rev-vdW-DF2 predicts that the (100) Al2InP3 surface (Cmc2_1) (t_film = 17.9 Å) has an ionization energy of 5.71 eV.
LDA gives TaW2Si6 (Fmmm) (remark: doubtful: it includes the strain energy of another functional's geometry) a ΔH_f of -0.45 eV atom⁻¹.
LDA gives the point defect Ge_As (site 2 of 3) in AlInPAs (Pm) (1 in every 6 substituted) (remark: doubtful) a net spin magnetisation per cell of 0.352 μ_B and a largest atomic spin magnetic moment of 0.104 μ_B.
vdW-DF gives Cd6S5Se (Cm) a ΔH_f of -0.77 eV atom⁻¹.
PBE+D3(BJ) gives the neutral point defect Se_Pt (site 1 of 3) in Pt2Se3Te (P-3m1) (supercell size: 36 atoms) an average outward displacement of the defect's nearest neighbors of 0.153 angstrom and a maximum change in position of a host atom of 0.155 angstrom.
rev-vdW-DF2 gives titanium oxybromide (Pmmn) a lattice parameter a of 3.365 angstrom, a unit-cell edge length b of 4.020 angstrom, a lattice constant c of 7.961 angstrom, a mass density of 4.434 g/cm^3, a mean nearest-neighbor separation of 2.201 angstrom and an average layer-to-layer distance of 7.961 angstrom. Measurements on TiOBr (Pmmn) find a = 3.487, b = 3.787, c = 8.529 Å (diffraction, on the paper's own axes) and a density of 4.24 g/cm³ (orthorhombic, X-ray diffraction).
MS2 predicts that the (001) germanium antimonide surface (Fm-3m) (t_film = 5.7 Å) has a work function Φ of 4.62 eV.
PBE gives the (100) PtRu3 surface (Imm2) (t_film = 4.1 Å) a density of states N(E) averaged over approximately E_F ± 0.2 eV of 1.583 states/eV per atom.
PBE predicts that the neutral point defect V_Sb in a sheet of BiSbSeTe2 (supercell size: 20 atoms) (remark: doubtful: the moment doesn't fit the electron count, so bands are partly filled on this k-mesh) has a net spin magnetisation per cell of 0.555 μ_B and a largest atomic spin magnetic moment of 0.044 μ_B.
SevenNet-l3i5 (machine-learned potential) gives the neutral point defect V_Sn in Ti2CSn MAX phase (P6_3/mmc) (supercell size: 32 atoms, reference: pure elements) a formation energy E_f of 1.60 eV.
PBE+D3(BJ) predicts that the (001) SnCdNa2S4 surface (I-42m) (t_film = 16.4 Å) has an EA of 5.56 eV.
LDA (VWN) predicts that boron nitride (P-6m2) has a calculated energy band gap of 4.16 eV. In the lab, it shows an optical gap of 6.04 eV (deep-UV cryogenic micro-photoluminescence of the exciton).
r2SCAN+rVV10 predicts that the neutral point defect V_Se (site 1 of 4) in W3NbSe8 (Pmm2) (supercell size: 24 atoms, reference: pure elements) (remark: doubtful: it includes the strain energy of another functional's geometry) has a formation energy E_f of 2.90 eV.
PBE+D3(BJ) predicts that beta-indium monoselenide has a lowest zone-center optical phonon frequency (negative if imaginary) of 17.96 cm-1.
r2SCAN predicts that the neutral point defect V_Cu in fluorite-type CuAl2 (Fm-3m) (supercell size: 48 atoms) has a density of states N(E) averaged over approximately E_F ± 0.4 eV of 0.289 states/eV per atom.
PBE gives the (11-20) surface of Al5P3As2 (R3m) (7.9 Å film) an ionization energy of 5.58 eV.
r2SCAN+rVV10 gives the neutral point defect P_Ga in AlGaInP3 (P3m1) (supercell size: 24 atoms, reference: pure elements) (remark: doubtful: it includes the strain energy of another functional's geometry) a formation energy E_f of 2.86 eV.
r2SCAN predicts that the (0001) hcp silver surface (t_film = 4.7 Å) has an E_surf of 0.90 J m-2. In the lab, Ag (Fm-3m) shows a mean surface energy of 1.14 J/m² (crystal-vapour).
MACE-MPA-0 (machine-learned potential) predicts that the neutral point defect He_i in titanium dioxide-II (24-atom supercell, O-rich conditions) has a formation energy E_f of 0.91 eV.
rev-vdW-DF2 gives the neutral point defect Se_i in silicon diselenide (Ibam) (48-atom supercell, Si-rich conditions) (remark: doubtful: it includes the strain energy of another functional's geometry) a formation energy E_f of 1.51 eV.
revPBE predicts that the point defect Sr_Ba in HfBaCCl (R3m) (25% Sr doping) has a density of states N(E) averaged over approximately E_F ± 0.4 eV of 0.390 states/eV per atom.
PBEsol gives the (110) L10 NiCu surface (t_film = 8.7 Å) a work function Φ of 5.00 eV.
PBE predicts that the (010) surface of ZrSn2 (Fddd) (4.8 Å film) has a work function Φ of 4.45 eV.
GFN1-xTB (tight binding) predicts that Si7Ge (P-43m) has an incompressibility of 82 GPa.